Li4Cs2Br5Cl in I-42m, No. 121 / LDA / volume 26.6 Å³/atom
Al5C3N in P63mc, No. 186, -2% biaxial strain in the (0001) plane / LDA / volume 10.7 Å³/atom; vs experimental value: unstrained Al5C3N (P63mc): volume = 11.22 Å³/atom (diffraction)
Sc2Rh3In2 in R-3m / PBEsol / volume 17.9 Å³/atom
Fr2KYBr6 in Fm-3m / MS1 / volume 42.4 Å³/atom
Zn10PdNi in C2/m, No. 12 / HISS / volume 13.8 Å³/atom
AlGa3AsSb2P in Pm, No. 6 / AM05 / volume 24.9 Å³/atom
Au9Nb2Hf in P-3m1, No. 164 / r2SCAN / volume 18.0 Å³/atom
Ti2Te in P63/mmc, No. 194 / SCAN / volume 19.8 Å³/atom